When GaCdCsP2 (C2/m) is calculated with PET-MAD-S 1.6 (machine-learned potential), the arithmetic mean of the Voigt and Reuss shear moduli is 12.31 GPa, the Young's modulus (Voigt–Reuss–Hill average) is 32.42 GPa, the Poisson's ratio ν_H in the Hill approximation is 0.317, the speed of sound (longitudinal, polycrystalline) is 3.220 km s⁻¹, the transverse wave speed c_T in a polycrystalline solid is 1.668 km s⁻¹ and the elastic Debye temperature θ_D is 182.4 K.

We ran DFT (LDA) on NaCs2NF6 (Fm-3m) and found that its enthalpy of formation is -1.81 eV/atom.

When Ni4PtCoMn4 (P4/m) is calculated with PBEsol+DMFT (remark: not the ground state), the long-time d-shell moment in the paramagnet (maximum over sites) is 3.367 Bohr magnetons and the maximum equal-time d-shell moment is 3.569 Bohr magnetons.

We ran DFT-HSE06 on Al5Ni4Ti (P4/mmm) (+2% biaxial strain in the (001) plane) and found that its density of electronic states g(E) within roughly 0.2 eV on either side of the Fermi level is 0.287 states/eV per atom.

We ran r2SCAN-L on WPO4F (C2/c) and found that its density of electronic states g(E) within roughly 0.4 eV on either side of the Fermi level is 0.703 states/eV per atom.

When MnMgF6 (P312) is calculated with DFT-PBEsol (remark: doubtful), the hole effective mass (harmonic mean over directions) is 5.129 m_0.

When SnGa5Ba5 (P-6m2) is calculated with DFT (LDA), the density of electronic states g(E) within roughly 0.4 eV on either side of the Fermi level is 0.410 states/eV per atom.

We ran SCAN on FeB-type ZrGe and found that its atomic volume is 18.7 Å³ per atom.

We ran PBEsol+DMFT on CoAsS (P2_1/c) (on the lattice of CoPS) and found that its long-time d-shell moment in the paramagnet (maximum over sites) is 0.005 Bohr magnetons and its maximum equal-time d-shell moment is 1.295 Bohr magnetons.

When B1 TlCl is calculated with DFT-HSE06, the calculated lowest direct band-gap energy E_dir is 3.326 eV. As measured, TlCl (Pm-3m) has a smallest direct gap of 3.42 eV.

We ran PET-OMat-S+D3(BJ) (machine-learned potential) on SnLa2Br2 (R-3m) (-1% biaxial strain in the (0001) plane) and found that its strain-induced change in total energy is 0.982 meV atom⁻¹ and its average in-plane normal stress (+ tensile, − compressive) is -0.466 GPa.

When Lu2Ge2O5 (P-3m1) is calculated with DFT-r2SCAN, the strong-absorption onset (α = 10 μm⁻¹) is 2.509 eV, the reflectance at 589 nm is 22.19 %, the real refractive index (589 nm) is 2.725, the absorption index k at 589 nm is 0.363, the real refractive index (193 nm) is 1.962 and the absorption index k at 193 nm is 1.151.

When Mn2N (P-31m) (spins parallel) is calculated with DFT-HSE06, the calculated band gap is 0.00 eV.

When InPt3 (I4/mmm) is calculated with DFT-PBEsol, the atomic volume is 16.0 Å³ per atom. In experiments on InPt3 (Pm-3m), the volume is 15.86 Å³/atom (diffraction).

When SnZrSe4 (P2/m) is calculated with DFT (LDA), the density of electronic states g(E) within roughly 0.2 eV on either side of the Fermi level is 0.287 states/eV per atom.

When Al5GaAs4Sb2 (P3m1) (+3.6% shear strain between [0001] and [1-100]) is calculated with DFT-HSE06, the calculated lowest direct band-gap energy E_dir is 0.566 eV, the strain-induced change in total energy is 3.208 meV atom⁻¹ and the τ is 1.137 GPa.

We ran DFT-r2SCAN on La4OsRhFe2Si8 (Cm) (+0.5% biaxial strain in the (001) plane) and found that its first-shell Rh bond distance (max.) is 2.392 Å and its strain perpendicular to the (001) plane is -0.423 %.

When Nb2GaC (R-3m) is calculated with PBEsol+SOC, the density of electronic states g(E) within roughly 0.2 eV on either side of the Fermi level is 0.447 states/eV per atom and the average band velocity magnitude at E_F is 4.761 10⁵ m/s.

We ran DFT-HSE06 on SnTi3N (Cmcm) and found that its calculated band gap is 0.00 eV.

When TiW2Se6 (P-6m2) is calculated with PBEsol+DMFT, the long-time d-shell moment in the paramagnet (maximum over sites) is 0.050 Bohr magnetons, the maximum equal-time d-shell moment is 1.490 Bohr magnetons and the ratio of the quasiparticle effective mass to the band mass is 1.071.

We ran PBEsol+DMFT on CoRuO3 (R-3) and found that its long-time d-shell moment in the paramagnet (maximum over sites) is 0.523 Bohr magnetons, its maximum equal-time d-shell moment is 1.499 Bohr magnetons and its ratio of the quasiparticle effective mass to the band mass is 1.710.

We ran DFT-HSE06 on AsGaCl6 (R-3) and found that its calculated band gap is 2.83 eV.

When AlAu2Zr (Fm-3m) is calculated with DFT-r2SCAN, the density of electronic states g(E) within roughly 0.2 eV on either side of the Fermi level is 0.322 states/eV per atom, the arithmetic mean of the Voigt and Reuss shear moduli is 21.31 GPa, the Young's modulus (Voigt–Reuss–Hill average) is 61.04 GPa, the C11 is 164.9 GPa, the C12 is 143.2 GPa and the C44 is 33.38 GPa.

When Zn3Cd3SSe5 (P3m1) is calculated with DFT-r2SCAN, the m_e* is 0.12 m_0.